Simulation summary

DFT-PBEsol gives the (110) Na₄H₃F surface in P4/mmm (9.5 Å thick film) a γ_surf of 0.2 J/m^2.
DFT (r2SCAN) gives the (112̄0) facet of MgS₂ (magnesium sulfide) in R3̄m (7.9 Å thick film) (remark: doubtful: it includes the strain energy of another functional's geometry) a γ_surf of 0.7 J/m^2.
DFT-PBEsol predicts that a neutral W-on-Mo antisite in a sheet of WMo2S6 (36-atom cell) has a VBM depth below vacuum of 5.9 eV.
DFT (r2SCAN) predicts that Ta substituting for Hf in SrHfO3 in Pnma (12.5% Ta) has a lattice constant a of 5.775 Å, a b lattice parameter of 8.163 Å, a c of 5.760 Å, a ⟨d⟩ from the doped site to its 6 NNs of 2.030 Å and a relative variation of the volume per atom of -0.548 %.
DFT-PBEsol predicts that the (100) surface of WGeSi in I4mm (8.1 Å film) has an electronic density of states near the Fermi level (within about 0.2 eV) of 0.552 states/eV per atom.
DFT (LDA) gives intermetallic TiMo in Cmme a lattice constant a of 3.089 Å, a b lattice parameter of 4.541 Å, a c of 8.764 Å, a density ρ of 7.771 g/cc, a nearest-neighbor distance averaged over all atoms of 2.623 Å and a separation of the closest pair of atoms of 2.623 Å.
LDA (VWN) predicts that a two-dimensional crystal of 4H-SnS₂ in P6₃mc (3-layer stack) has a calculated smallest direct gap of 1.385 eV. In experiments on bulk SnS2 (CdI2 type, P-3m1), the smallest direct gap is 2.88 eV (single crystal, forbidden direct transitions, optical absorption).
DFT-PBEsol gives the neutral N vacancy (next to 6 Sc) in Y₂Sc₂AlN₅ (yttrium scandium aluminum nitride) in R3̄m (supercell of 30 atoms) a mean radial shift ⟨Δr⟩ of the defect's first neighbours (negative if inward) of 0.107 Å and a largest host-atom relaxation distance of 0.109 Å.
PET-MAD-S 1.6+D3(BJ) (machine-learned potential) gives TaVMo₂O₁₁ (tantalum vanadium molybdenum oxide) in R3m a volume per atom of 14 Å³/atom.
DFT-PBEsol predicts that L12 MnNi3 in Pm-3m has a volume per atom of 11 Å³/atom. In the lab, it shows a volume of 11.60 Å³/atom (diffraction).
DFT (r2SCAN) gives a neutral native O interstitial in MgCdZnO₃ (magnesium cadmium zinc oxide) in P2₁/m (24-atom supercell, referenced to the pure elements) a formation energy of 1.9 eV.
vdW-DF-cx predicts that the (001) surface of MnP-type NiSi in Pnma (5.5 Å film) has a WF of 4.4 eV. In the lab, NiSi (Pnma) shows a work function of 4.7 eV.
PBE0@PBE predicts that the (010) ordered Sn₀.₅Si₀.₅O₂ surface in Cmmm (6.5 Å thick film) has a VBM depth below vacuum of 9.3 eV.
DFT-PBE predicts that As replacing Si in CaF2-type NiSi₂ (substitution level 1/16) has a ΔE_sub of 0.7 eV.
DFT-PBEsol gives the (112̄0) ordered CdS₀.₈Se₀.₂ surface in R3m (4.2 Å thick film) a conduction band minimum below the vacuum level of 3.9 eV.
DFT-PBE predicts that Sn replacing P (next to 1 Al and 3 Ga) in Ga₂AlP₂Sb in P3m1 (substitution level 1/8) has a ΔE_sub of 1.5 eV.
DFT-PBEsol predicts that C replacing N (next to 1 Al and 3 B) in AlBN₂ in P3m1 (-1% equibiaxial strain parallel to (0001), C doping level 5.56%) has a lattice constant a of 2.823 Å, a c of 4.710 Å, a ⟨d⟩ from the doped site to its 4 NNs of 1.772 Å and a relative variation of the volume per atom of 0.597 %.
DFT (r2SCAN) gives the (010) surface of GdYGe2 in Amm2 (4.3 Å film) a largest single-site spin moment (m_max) of 7.277 μB.
rev-vdW-DF2 predicts that Bi replacing Te in ordered CdSe₀.₇₅Te₀.₂₅ in P4/mmm (substitution level 1/4) (remark: doubtful: it includes the strain energy of another functional's geometry) has a ΔE_sub of 1.2 eV.
DFT (LDA) gives the (001) rock-salt ZrN surface in Fm3̄m (18.2 Å thick film) (remark: doubtful: it includes the strain energy of another functional's geometry) a γ_surf of 1.8 J/m^2.
MACE-MPA-0+D3(BJ) (machine-learned potential) gives La2Y2Sc3AlO12 in P-4 (remark: doubtful: the cell and its end members may not have kept one structure) a mixing energy relative to LaYAl₂O₆ and LaYSc₂O₆ in the I4̄2m structure of 11.74 meV per atom.
GFN1-xTB (tight binding) gives MoSi₄C₅ in P3m1 (remark: doubtful: the average over energy may be far from the value at the Fermi level itself, and can even change the other way) an electronic density of states near the Fermi level (within about 0.4 eV) of 0.200 states/eV per atom.
DFT (r2SCAN) gives Zr substituting for Hf in C15 HfZn2 in Fd-3m (1 in 8) (remark: doubtful: it includes the strain energy of another functional's geometry) a ΔE_sub of -0.2 eV.
PBE+D3(BJ) gives CuSnO2 in P4mm an electronic density of states near the Fermi level (within about 0.2 eV) of 0.460 states/eV per atom and an avg. Fermi velocity vF of 3.193 10⁵ m/s.